DFT results

When ScAl (Pm-3m) is measured, a = 3.388 Å.
Q: What does revPBE+D3 give for B2 ScAl (space group Pm-3m)?
A: The lattice constant a is 3.310 Å.

Measurements on B3 Ba5 F1 O9 (Pnma) find a = 7.608, b = 14.83, c = 10.287 Å (orthorhombic, Sr5(BO3)3F type, Pnma setting, X-ray diffraction, on the paper's own axes).
Q: What does revTPSS give for B3 Ba5 F1 O9 (space group Pnma, #62)?
A: The lattice constant a is 7.679 Å, the lattice constant b is 14.805 Å and the c is 10.299 Å.

Q: What does HSE06 give for infinite-layer LaNiO₂?
A: The rigidity modulus μ of the isotropic aggregate is 71.4 GPa, the E (polycrystalline average) is 186 GPa, the polycrystalline Poisson's ratio ν is 0.302, the elastic stiffness constant C11 is 325 GPa, the elastic stiffness constant C12 is 140 GPa and the elastic stiffness constant C13 is 58.6 GPa.

In experiments on B2 Nd3 Ni13 (P6/mmm), the volume is 13.14 Å³/atom (diffraction).
Q: What does AM05 give for B2 Nd3 Ni13 (space group P6/mmm, #191)?
A: The atomic volume is 12.7 Å³/atom.

Task: estimate the rev-vdW-DF2 result for 312 MAX phase Ti₃GeC₂.
Answer: formation energy per atom -0.93 eV per atom

Q: What does PBEsol give for O1 Te1 Th1 (space group P4/nmm, #129)?
A: The formation energy per atom is -2.67 eV per atom.

Experimentally, YbS (Fm-3m) has a = 5.696 Å (cubic).
Q: What does vdW-DF3-opt2 give for NaCl-type YbS?
A: The lattice constant a is 5.515 Å.

In experiments on TmZn (Pm-3m), the volume is 21.70 Å³/atom (diffraction).
Q: What does MS2 give for TmZn (space group Pm-3m)?
A: The atomic volume is 20.7 Å³/atom.

Q: What does HSE06, corrected for spin-orbit coupling give for C14 ScOs₂?
A: The formation energy per atom is -0.41 eV per atom.

In the lab, Cd1 Ce1 Cs1 Se3 (Cmcm) shows a volume of 32.91 Å³/atom (153 K, diffraction).
Q: What does r2SCAN give for Cd1 Ce1 Cs1 Se3 (space group Cmcm, #63)?
A: The atomic volume is 33.9 Å³/atom.

In experiments on ZrPd (Cm), the formation enthalpy is -122.6 kJ/mol (high-temperature mixing calorimetry at 1400 K).
Task: estimate the PBEsol result for B33 ZrPd.
Answer: formation energy per atom -0.67 eV per atom

Experiment gives CsF (Fm-3m) a refractive index of 1.478 (291 K).
Q: What does PBE+D3 give for rock-salt CsF (space group Fm-3m) (remark: of the electrons alone, at long wavelengths)?
A: The RI is 1.53 and the Δn is 0.000.

Experiment gives SnTe (Fm-3m) a zone-centre TO phonon of 3.2 meV (rock salt, 4 K).
Task: estimate the PET-OMAD, harmonic, on a structure that the potential relaxed and DFT didn't result for NaCl-type SnTe.
Answer: zone-center transverse-optic mode frequency ω_TO 31.5 1/cm

In the lab, SrFe12O19 (hexagonal M-type hexaferrite, P63/mmc) shows a highest zone-centre phonon of 734 cm⁻¹ (film, 300 K, Raman).
Q: What does r²SCAN+D3 give for SrFe12O19 (space group P63/mmc) (remark: D3 may have made this false; without LO-TO splitting)?
A: The highest phonon wavenumber at q = 0 (without LO–TO splitting) is 707 1/cm.

Task: estimate the revPBE result for Ni₃(BO₃)₂ kotoite.
Answer: calculated smallest direct gap 1.16 eV

Task: estimate the RPBE result for full-Heusler Ru₂MnGe.
Answer: atomic volume 13.8 Å³/atom

Experimentally, B3 Cs1 O5 (P212121) has an optical gap of 7.42 eV (absorption edge).
Q: What does QSGW give for B3 Cs1 O5 (space group P2₁2₁2₁, #19) (on the r2SCAN structure)?
A: The calculated bandgap is 10.54 eV.

Experimentally, RbF (Fm-3m) has a refractive index of 1.346 (at 10000 nm).
Task: estimate the r²SCAN0 result for rock-salt RbF (space group Fm-3m) (remark: of the electrons alone, at long wavelengths).
Answer: RI 1.40 and Δn 0.000

Q: What does vdW-DF3-opt2 give for MoSi2-type OsAl₂?
A: The atomic volume is 13.9 Å³/atom.

In the lab, Ta4AlC3 (P63/mmc) shows a highest zone-centre phonon of 685 cm⁻¹ (α, highest Raman-active mode, E1g, Raman spectroscopy).
Task: estimate the LDA result for Ta4AlC3 (space group P63/mmc) (remark: without LO-TO splitting).
Answer: highest phonon wavenumber at q = 0 (without LO–TO splitting) 703 1/cm

As measured, B4 Mg1 (Pnma) has a formation enthalpy of -25.1 kcal/mol, or -0.218 eV/atom (298 K, high-temperature equilibrium).
Q: What does B3LYP give for B4 Mg1 (space group Pnma, #62)?
A: The formation energy per atom is -0.19 eV per atom.

Measurements on I1 K1 (Fm-3m) find an optical gap of 5.8 eV (lowest absorption peak).
Task: estimate the DD-RSH-CAM with spin-orbit coupling result for I1 K1 (space group Fm-3m, #225) (on the r2SCAN+rVV10 structure).
Answer: calculated smallest direct gap 6.39 eV

Task: estimate the B3LYP result for Na2CdGe2S6 (space group Cc).
Answer: lattice constant a 7.597 Å, lattice constant b 12.941 Å, c 11.980 Å and angle β between lattice vectors a and c 99.90 degrees

Experiment gives TlCl (Pm-3m) a C44 of 7.6 GPa (single crystal).
Q: What does rev-vdW-DF2 give for CsCl-type TlCl?
A: The elastic stiffness constant C33 is 45.8 GPa, the elastic stiffness constant C44 is 10.2 GPa and the elastic stiffness constant C66 is 10.2 GPa.

Experiment gives YbP (Fm-3m) an ordered moment of 0.79 μB (for Yb).
Task: estimate the rVV10 result for NaCl-type YbP.
Answer: m_spin(Yb) 0.00 μ_B

Q: What does r²SCAN+D4 give for monoclinic Fe₄Al₁₃?
A: The P-wave velocity is 7.46 km/s, the shear wave velocity is 4.51 km/s and the Θ_D is 613 K.

Task: estimate the r²SCANh result for fluorite-type TiH₂.
Answer: net spin moment 0.11 μB per atom

In experiments on Na2W2O7 (Cmce), the formation enthalpy is -574.8 kcal/mol (298 K).
Task: estimate the revPBE+D3 result for Na2W2O7 (space group Cmce) (remark: D3 may have made this false).
Answer: formation energy per atom -2.11 eV per atom

Experimentally, BaZrO3 (Pm-3m) has a volume of 14.73 Å³/atom (diffraction).
Q: What does rVV10 give for cubic BaZrO3 (space group Pm-3m)?
A: The atomic volume is 15.3 Å³/atom.

In experiments on Ga1 Te2 Tl1 (I4/mcm), the Debye temperature is 155 K (TlSe type).
Task: estimate the r2SCAN result for Ga1 Te2 Tl1 (space group I4/mcm, #140).
Answer: P-wave velocity 2.51 km/s, shear wave velocity 1.42 km/s and Θ_D 147 K

Task: estimate the r2SCAN result for Cu2 Rb1 S4 V1 (space group Ama2, #40).
Answer: formation energy per atom -0.99 eV per atom

As measured, K1 Sb1 (P21/c) has a = 7.156, b = 6.917, c = 13.355 Å (diffraction, on the paper's own axes).
Q: What does optB86b-vdW give for K1 Sb1 (space group P2₁/c, #14)?
A: The lattice constant a is 7.134 Å, the lattice constant b is 6.957 Å, the c is 13.329 Å and the angle β between lattice vectors a and c is 114.95 degrees.